Simulation summary

InZn5 [P4/mmm, no. 123] was studied in GGA-PBEsol, where its density of states N(E) averaged over approximately E_F ± 0.2 eV equals 0.295 states/eV per atom, its elastic stiffness constant C11 equals 101.3 GPa, its elastic stiffness constant C12 equals 68.13 GPa, its elastic stiffness constant C13 equals 56.00 GPa, its elastic stiffness constant C33 equals 99.67 GPa and its elastic stiffness constant C44 equals -4.92 GPa.
Within GGA-PBEsol, AlBi3Ga3P [Pmm2, no. 25] is found to have a density of states N(E) averaged over approximately E_F ± 0.2 eV of 0.081 states/eV per atom, a shear modulus (VRH average) of 24.08 GPa, a Young's modulus (Voigt–Reuss–Hill average) of 62.15 GPa, a Poisson's ratio ν_H in the Hill approximation of 0.291, a polycrystalline longitudinal sound velocity of 3.537 km/s and a transverse sound velocity v_t of the polycrystalline aggregate of 1.922 km/s.
Within rSCAN, Al3RhRu2 [Cmmm, no. 65] is found to have a density of states N(E) averaged over approximately E_F ± 0.2 eV of 0.611 states/eV per atom.
LaSc3 [P-6m2] was studied in vdW-DF2, where its density of states N(E) averaged over approximately E_F ± 0.2 eV equals 1.899 states/eV per atom and its average electron speed at the Fermi level equals 1.764 10⁵ m/s.
tetragonal perovskite monostrontium ruthenate [I4/mcm, no. 140] (uniaxial strain ε = -1% along [001]) was studied in mBEEF, where its density of states N(E) averaged over approximately E_F ± 0.2 eV equals 0.248 states/eV per atom, its near-E_F spin polarization equals -95.62 %, its largest single-site spin moment (m_max) equals 1.404 μ_B, its energy relative to the unstrained structure equals 0.988 meV atom⁻¹ and its σ (uniaxial, tension positive) equals -2.430 GPa. Experiment gives SrRuO3 (Pnma) an ordered moment of 1.4 μB (for Ru, at a low temperature, by neutron diffraction, on a powder).
Within r²SCAN+rVV10, CaPPd2Sb [I4mm, no. 107] is found to have a density of states N(E) averaged over approximately E_F ± 0.2 eV of 0.356 states/eV per atom.
HfPS [P4/nmm, no. 129] was studied in GGA-PBEsol, where its density of states N(E) averaged over approximately E_F ± 0.2 eV equals 0.285 states/eV per atom, its shear modulus (VRH average) equals 60.94 GPa, its Young's modulus (Voigt–Reuss–Hill average) equals 159.0 GPa, its elastic stiffness constant C11 equals 189.1 GPa, its elastic stiffness constant C12 equals 109.5 GPa and its elastic stiffness constant C13 equals 103.2 GPa.
C2NNbZr2 [P-3m1, no. 164] was studied in AM05, where its density of states N(E) averaged over approximately E_F ± 0.2 eV equals 0.253 states/eV per atom.
AgVZr [P4/nmm, no. 129] was studied in SG4, where its density of states N(E) averaged over approximately E_F ± 0.2 eV equals 0.861 states/eV per atom.
Within DFT-LDA, Ag6Al [C2/m, no. 12] is found to have a density of states N(E) averaged over approximately E_F ± 0.2 eV of 0.285 states/eV per atom.
Within HSE, Ta3V2 [R-3m, no. 166] (at the lattice parameters of V2Mo3) is found to have a density of states N(E) averaged over approximately E_F ± 0.2 eV of 0.907 states/eV per atom.
Within r²SCAN+SOC, BaO3Os [Pm-3m, no. 221] (8 GPa) is found to have a density of states N(E) averaged over approximately E_F ± 0.2 eV of 0.613 states/eV per atom.